formula; space group; system; experiment; method; calculated band gap [eV]
AlLa12Sn3; No. 123; -; -; hybrid DFT (HSE06); 0.00
LiPt8; No. 139; -; -; r2SCAN+SOC; 0.00
stannite CdCu2GeSe4; No. 121; -1.5% biaxial strain in the (100) plane; unstrained CdCu2GeSe4 (stannite, I-42m): band gap = 1.29 eV (300 K, indirect); r2SCAN0; 1.75
ordered ZnS0.5Se0.5; No. 8; -0.5% uniaxial strain along [100]; -; HSE06@PBE; 2.74
LiO2Ta; No. 194; -; -; hybrid DFT (HSE06); 2.56
A15 InNb3; -; -; band gap = 0 eV (a metal, no gap); SCAN; 0.00
NiRu5W2; No. 38; +1% biaxial strain in the (001) plane; -; hybrid DFT (HSE06); 0.00
AgBi3S5; C2/m; +3% biaxial strain in the (100) plane; unstrained AgBi3S5 (C2/m): band gap = 0.6 eV (polycrystal, 295 K, diffuse reflectance absorption edge); hybrid DFT (HSE06); 1.04
Co6GaAl5; Cmmm; +1% biaxial strain in the (001) plane, other dimensions held; -; DFT (r2SCAN); 0.00
trigonal BaSi2; No. 164; +1.6% uniaxial strain along [11-20]; unstrained BaSi2 (phase not stated): band gap = 1.3 eV (approximate value); DFT (r2SCAN); 0.00
Hf2Cu6C; Fm-3m; -; -; hybrid DFT (HSE06); 0.00
ordered Mg0.2Zn0.8Se0.4Te0.6; No. 160; -; -; LAK; 1.43
Al5Cu3NiRh; No. 99; -1% biaxial strain in the (100) plane; -; HSEsol; 0.00
CSe2; No. 136; at 2 GPa; -; r2SCAN0; 3.31
AuBi8Rh2Zn; No. 139; -; -; HSE03; 0.00
Al8CaY3; No. 160; -; -; DFT (PBEsol); 0.00
C6H7IO3; No. 1; -; -; r2SCAN+D3(BJ); 4.24
AlGa2GdNi4; No. 166; -; -; HISS; 0.00
O3PbSr; No. 74; on the lattice of SrPtO3; unstrained O3PbSr (Pnma): band gap = 1.76 eV (optical); hybrid DFT (HSE06); 1.93
CuIO2Sr2; No. 166; -0.8% biaxial strain in the (0001) plane; -; evGW0@r2SCAN; 4.12
KLaO6Zr2; No. 12; -; -; hybrid DFT (HSE06); 5.27
BiCu; No. 51; +2% biaxial strain in the (001) plane; unstrained BiCu (NiAs type, P63/mmc): band gap = 0 eV (a metal, no gap); HSE06+D3(BJ); 0.00
Cu3Rh; No. 139; +2.4% shear strain between [100] and [001]; -; DFT (r2SCAN); 0.00
SrCu4P3; P4/mmm; -; -; BLYP; 0.00